Computed values

| formula | space group | case | functional | result | experiment |
|---|---|---|---|---|---|
| BiB3O6 | Pca21 | - | DFT-r2SCAN | atomic volume 8.8 A^3/atom | BiB3O6 (C2): volume = 11.13 Å³/atom (diffraction) |
| LaN | I4mm | - | DFT-r2SCAN | ΔE$_{f}$ -1.53 eV/atom | LaN (NaCl type, Fm-3m): formation enthalpy = -72 kcal/mol, or -1.56 eV/atom |
| KNa2VO4 | I-42m | - | DFT-HSE06 | calculated min. direct gap 5.55 eV | - |
| PbTi$_{2}$O$_{6}$ | P4$_{2}$/mnm | - | HSE06+D3 | atomic volume 11.2 A^3/atom | - |
| TiSi2O6 | C2/c | - | DFT-HSE06 | calculated min. direct gap 5.26 eV | - |
| Bi$_2$IrHf$_4$Na | I4/mcm, no. 140 | (110)-oriented surface | DFT-r2SCAN | vacuum work function 2.79 eV | - |
| LiLa$_{2}$Ir$_{3}$ | P6$_{3}$/mmc | - | DFT-PBE | total magnetic moment per atom 0.00 μ_B/atom | - |
| H/diamond(111) | - | - | DFT-PBEsol | E$_{graft}$ 0.000 eV per site | - |
| ReCoP | Pnma | - | DFT-r2SCAN | ΔE$_{f}$ -0.30 eV/atom | - |
| NbIO$_{6}$ | P2$_{1}$ | - | r2SCAN+D4 | total magnetic moment per atom 0.00 μ_B/atom | - |
| pyrochlore Sc2Si2O7 | Fd-3m | - | DFT-r2SCAN | total magnetic moment per atom 0.00 μ_B/atom | - |
| ZnTe doped to 10^19.45 cm⁻³ with phosphorus and grown at 1000 °C with the anion chemical potential a fraction 0.31 of the way from the anion-poor to the anion-rich limit | - | - | HSE (33% exact exchange) defect and phase energies in mass action | dopant chemical potential relative to saturation -0.0468 eV | - |